Calculated properties

chalcopyrite AuInTe2, keeping the AgInTe2 lattice by TASK => calculated energy gap 0.00 eV
Br3ClIn2Se (Fmm2, #42) by DFT-HSE06 => calculated energy gap 2.10 eV
BiCa2OSbSr2 (I4mm, #107), uniaxial strain ∥ [001]: +2%, transverse dimensions constant by DFT-HSE06 => calculated energy gap 1.45 eV
TiPtS2Se2 (C2/m), on the lattice of SnPtS2Se2 by HISS+SOC => calculated energy gap 1.11 eV
tetragonal AgCl2Cs by HSE06@PBE => calculated energy gap 3.67 eV [measured: AgCl2Cs (Cmcm): band gap = 4.17 eV (powder, UV-vis absorption)]
S2SeTeTi2 (P3m1, #156) by optB88-vdW => calculated energy gap 0.00 eV
As4In2MgSn (I-42m, #121) by GW (G0W0@HSE06) => calculated energy gap 1.04 eV
InRbS4Y2 (P-6m2, #187) by mBJ => calculated energy gap 2.26 eV
sodium azide (NaN3) (C2/m, #12) by evGW0@r²SCAN => calculated energy gap 7.90 eV
HfInIrRh (I-4m2, #119) by HSE12s => calculated energy gap 0.00 eV
AuCdNiSr (R3m, #160), keeping the SrNiAuZn lattice by HSE12 => calculated energy gap 0.00 eV
Sr3Ca2Bi2O2 (P-4m2) by HSE12s => calculated energy gap 1.15 eV